Simulation summary

Crystal & Symmetry & Case & expt. & Theory & Remark & Result \\
\hline
Cd2HgS2Te & P3m1 & P substituting for S (next to 3 Cd and 1 Hg), 1 in 8 & - & PBEsol & doubtful: the moment doesn't fit the electron count, so bands are partly filled on this k-mesh & net spin magnetic moment per cell 0.554 μ_B; maximum atom-resolved spin moment 0.070 μ_B \\
rhombohedral In2AlGaO6 & R3 & - & - & MACE-MPA-0 (machine-learned potential) & - & G_VRH 81.33 GPa; Hill Young's modulus EH 210.1 GPa; C11 320.3 GPa; C12 146.1 GPa; C13 92.01 GPa; C33 241.4 GPa \\
monoclinic ordered Ge0.5Si0.5O2(0 0 1) surface & P2/c & 7.0 Å film & - & r²SCAN & doubtful: it includes the strain energy of another functional's geometry & E_surf 1.68 J m-2 \\
trigonal TiMoCN & P3m1 & C_N[0] (next to 6 Mo), 32-atom cell & - & PBEsol & - & average outward relaxation of the first-neighbor shell around the defect -0.030 Å; maximum host-atom displacement 0.083 Å \\
chalcopyrite CuGaSe2 & I-42d & neutral Ga vacancy, 32-atom cell, from the pure elements & - & PBE & - & defect formation energy 2.31 eV \\
cubic ordered Sn0.375Si0.625 & P-43m & - & - & PW91 & - & calculated electronic band gap 0.40 eV \\
rhombohedral Al7P2As5 & R3m & S_As (site 4 of 5), 1 in 15 & - & r²SCAN & - & substitutional energy 0.45 eV \\
hexagonal ordered Sn0.5Ge0.5 & P6_3mc & P_Ge, 5.56% P & - & r²SCAN & - & unit cell dimension a 4.335 Å; c-axis lattice parameter 7.082 Å; mean dopant–neighbour distance over the 4 closest atoms 2.644 Å; change in cell volume per atom 0.140 % \\
monoclinic ordered Hf0.5Zr0.5S2 & C2/m & 2D sheet, 2 layers & - & HSE06@PBE & - & ionization energy 6.88 eV \\
CoZn & P-6m2 & (11-20) surface, 5.1 Å film & - & PBEsol & - & near-Fermi-level density of states (DOS, window half-width ≈ 0.2 eV) 0.930 states/eV per atom; spin polarization near the Fermi level -60.29 %; maximum atom-resolved spin moment 1.593 μ_B \\
monoclinic ordered WS1.5Se0.5 & Cm & 2D sheet, 2 layers & - & PET-OMAD-S+D3(BJ) (machine-learned potential) & - & energy of cleavage 0.95 J m-2 \\
orthorhombic TiNbGa2(1 1 0) surface & Pmmm & 11.4 Å film & - & LDA & - & mean nearest-neighbour distance 2.714 Å; film thickness (nucleus to nucleus) 9.525 Å; shortest nearest-neighbor distance 2.669 Å \\
orthorhombic ordered Mg0.5Zn0.5O & Pmn2_1 & under +0.8% of biaxial strain in the (001) plane ({0001} on the underlying hexagonal axes) & Mg0.5Zn0.5O (alloy, P63mc): band gap 4.5 eV (film) & HSE06 & - & calculated largest gap near EF 3.458 eV; calculated HOMO-LUMO gap 3.458 eV \\
tetragonal Na6AsPS8 & P-4 & - & - & PBEsol & - & mean high-frequency relative permittivity 4.540; static refractive index n(0) averaged over directions 2.131 \\
β-AgMgSb(1 0 0) surface & P4/nmm & 11.1 Å film & bulk AgMgSb (I-4c2): band gap 0.16 eV (estimate from experiment) & PBE & - & calculated electronic band gap 0.00 eV \\
wurtzite ZnTe(11-20) surface & - & 8.5 Å film & ZnTe (phase not stated): ionisation energy 5.76 eV (photothreshold) & HSE06@PBE & - & ionization energy 5.82 eV \\
B1 SrTe & - & V_Te[0], 32-atom cell, Te-rich & - & r²SCAN & - & defect formation energy 4.67 eV \\
monoclinic HfSnS2Se2 & P2/m & - & - & r²SCAN+D3(BJ) & - & average interlayer distance d 6.090 Å \\
wurtzite ZnSe(10-10) surface & - & 10.3 Å film & bulk ZnSe (wurtzite, P63mc): band gap 2.8 eV (0 K, direct) & HSEsol & - & calculated direct band gap 2.756 eV \\
rock-salt ZnO(0 0 1) surface & - & 6.4 Å film & ZnO (P63mc): ionisation energy 7.47 eV & PBEsol & - & ionization energy 5.15 eV \\
cubic Ga4PN3 & P-43m & V_P[0], 64-atom cell & - & r²SCAN+D3(BJ) & - & calculated largest gap near EF 0.392 eV; calculated HOMO-LUMO gap 0.000 eV \\
cubic PdTe2 & Pa-3 & - & PdTe2 (P-3m1): volume 23.90 Å³/atom (113 K, diffraction) & r²SCAN & - & V/N 24.8 Å³ per atom \\
orthorhombic ordered Cd0.5Zn0.5O & Pmm2 & V_Cd[0], under +1% of biaxial strain in the (100) plane (on the ordered crystal's own axes), 32-atom cell, from the pure elements & - & PBE & - & defect formation energy 4.39 eV \\
Hg2SSe & P3m1 & - & - & HSEsol & - & calculated electronic band gap 0.00 eV \\